DFT results

MgZrPd2 [P4/mmm]
functional: r2SCAN
calculated band gap E_g: 0.00 eV

ordered Ta0.5Nb0.5WB [Pm]
functional: r2SCAN
DOS within ~0.4 eV of E_F: 0.353 states/eV per atom
ω_max(Γ) of the simulation cell: 743.6 cm⁻¹

ordered Ga0.25Al0.75As0.75Sb0.25 [P3m1], (0001) biaxial strain, ε = -1.2%
functional: B1WC
average volume per atom: 23.6 Å^3/atom

hexagonal tungsten carbide
functional: optPBE-vdW
frequency of the lowest Γ-point optical mode (negative values denote imaginary frequencies): 556.5 cm⁻¹

ordered ZrSi1.5Ge0.5C2 [I-4m2]
functional: PBEsol
remark: without LO-TO splitting
maximum zone-center phonon frequency (no LO-TO splitting): 715 cm⁻¹

ZnAg [I4_1/amd]
functional: PBEsol
average volume per atom: 15.2 Å^3/atom
experiment: ZnAg (Pm-3m): volume = 15.72 Å³/atom (diffraction)

ordered HfS0.6SeTe0.4 [P3m1], (0001) biaxial strain, ε = +4.5%
functional: r²SCAN+D3(BJ)
strain energy: 40.08 meV per atom
average in-plane stress (σ_xx + σ_yy)/2 (tensile > 0): 5.291 GPa

CoPt2Ni [P2/m], (001) biaxial strain, ε = +1.2%
functional: LAK
total magnetic moment per atom: 0.86 μ_B/atom

Cu2ZnPbS2Se2 [Fmm2]
functional: MN15-L
DOS within ~0.2 eV of E_F: 0.242 states/eV per atom

copper metavanadate [P-1], [001] axis strained uniaxially by +0.5%
functional: PBEsol
total magnetic moment per atom: 0.11 μ_B/atom

ordered Rb2S0.5Se0.5 [P4/mmm], (001) biaxial strain, ε = +0.5%
functional: HSE06
average volume per atom: 41.8 Å^3/atom

Mg2ScZrAu2Cu2 [P-4m2]
functional: PBEsol
electron-phonon resistivity at 300 K: 30.6 μΩ-cm